Calculated properties

Cs2NaSmCl6 [Fm-3m] (at 4 GPa) was studied in PBEsol+SOC, where its maximum local spin moment equals 4.955 μ_B and its maximum absolute site-resolved orbital moment m_orb equals 2.417 μ_B. Cs4O4Rh [C2/m, No. 12] was studied in PBEsol, where its maximum local spin moment equals 1.527 μ_B. Within BLYP, YCuF6 [R-3m] is found to have a maximum local spin moment of 0.044 μ_B. Within HSE06, Ag2V2TiSe6 [P-31m] is found to have a maximum local spin moment of 2.124 μ_B. β-oxygen (O) (+1% biaxial strain in the (0001) plane) was studied in TM, where its maximum local spin moment equals 0.801 μ_B. Within PBEsol, Ba2MnO3 [P-3m1, No. 164] is found to have a maximum local spin moment of 4.243 μ_B. NiO4Sr2 [I4/mmm, No. 139] (spins alternating (110) planes) was studied in HSE06, where its maximum local spin moment equals 0.000 μ_B. Within PBEsol, Mn2Ag2AsS6 [C2] (remark: doubtful: the cells may differ in a second way, such as a distortion that only some of them made, so their differences needn't come from the stated change) is found to have a maximum local spin moment of 2.586 μ_B and an energy per atom referenced to the C2/m-ordered phase with 67% unlike pairs of -14.12 meV atom⁻¹. O3Sr2V [C2/m, No. 12] was studied in r2SCAN (remark: doubtful), where its maximum local spin moment equals 2.179 μ_B. Within WC, Ca2MnO3 [Immm, No. 71] (+3.6% uniaxial strain along [010], other dimensions held) is found to have a maximum local spin moment of 4.526 μ_B. Within DD-RSH-CAM, Fe-langasite Fe3NbO14Si2Sr3 (spins up-up-down) (remark: doubtful: differences from other cells or methods may come from unequal k-meshes, smearings or other settings) is found to have a maximum local spin moment of 4.386 μ_B. When Fe3NbO14Si2Sr3 (P321) is measured, the ordered moment is 3.87 μB (for Fe, 1.8 K, neutron powder diffraction). MnO8Zr3 [R-3m, No. 166] (on the lattice of MnRh3O8) was studied in rev-vdW-DF2, where its maximum local spin moment equals 2.637 μ_B and its optical transition energy (median) equals 6.612 eV.